First-principles data

HfSnSe$_{4}$ in P$\bar{3}$m1, trigonal / GW (G₀W₀@PBE) / theoretical band gap: 0.9 eV
Ta3VO8 in P2/m, -1% biaxial strain in the (001) plane / PBE / theoretical band gap: 0.0 eV
InAlN2 in P3m1, -3% uniaxial strain along [0001] / PBE+D3(BJ) / theoretical band gap: 0.8 eV [measured: Al0.5In0.5N (alloy, wurtzite, P63mc): optical gap = 2.56 eV (film, sputtered on sapphire, degenerate n-type 10^20-10^21 cm-3, Burstein-Moss shifted)]
La$_{2}$ScAlO$_{6}$ in I4/m, tetragonal, (001) in-plane biaxial strain of +0.8% / r2SCAN / theoretical band gap: 4.1 eV
beta-Ge3N4 in P63/m / HSE06@PBE / theoretical band gap: 3.6 eV
ZnSnO$_{2}$ in P4mm, tetragonal / HSE06@PBE / theoretical band gap: 2.2 eV
In$_{2}$GaN$_{2}$As in P3m1, trigonal, -1% uniaxial strain parallel to [0001] / r2SCAN / theoretical band gap: 0.0 eV
W$_{3}$MoO$_{12}$ in P4, tetragonal, under biaxial strain of -1.5% in the (001) plane, other dimensions fixed / HSE06@PBE / theoretical band gap: 2.5 eV
MgH$_{2}$O$_{2}$, two-dimensional structure / PBEsol / theoretical band gap: 3.4 eV
HfGe$_{2}$SiO$_{8}$ in Pmmm, orthorhombic / HSE06 / theoretical band gap: 3.1 eV
MgZnO$_{2}$ in Pm, monoclinic, (010) in-plane biaxial strain of +2% / HSE06@PBE / theoretical band gap: 3.4 eV [measured: MgZnO2 (alloy, P63mc): band gap = 4.5 eV (film)]
sodium chloride (NaCl) / PBEsol / theoretical band gap: 5.0 eV [measured: optical gap = 7.9 eV (lowest absorption peak)]
h-ScN in P63/mmc / PBE / theoretical band gap: 0.5 eV [measured: ScN (Fm-3m): band gap = 0.9 eV]
CrNbS$_{2}$Se$_{2}$ in P2/m, monoclinic, +2.4% uniaxial strain parallel to [010] / vdW-DF2 / theoretical band gap: 0.0 eV
SnSSe in Cm, +1.6% biaxial strain in the (001) plane / HSE06@PBE / theoretical band gap: 1.3 eV [measured: SnSSe (alloy, P-3m1): band gap = 1.59 eV (nanostructure, diffuse reflectance)]
ZrGe$_{3}$O$_{8}$ in C2/m, monoclinic, 6 GPa / PBE / theoretical band gap: 1.5 eV